BaGa2As2 (P21/c): theory against experiment

Volume. Calculations give 26.04 Å³/atom with HSE06, 25.15 Å³/atom with PET-OMAD-S (machine-learned potential), 25.47 Å³/atom with r²SCAN+rVV10, 25.33 Å³/atom with PBEsol, 26.86 Å³/atom with PBE, 26.94 Å³/atom with PET-OMat-S (machine-learned potential), 25.89 Å³/atom with PET-MAD-S 1.6 (machine-learned potential), 27.41 Å³/atom with CHGNet 0.3.0 (machine-learned potential), 25.88 Å³/atom with the learned potential PET-MAD, at its own relaxed structure and not DFT's, 25.29 Å³/atom with PET-MAD-S 1.6+D3(BJ) (machine-learned potential) and 25.99 Å³/atom with r²SCAN. In the lab it is 25.62 Å³/atom (200 K, diffraction).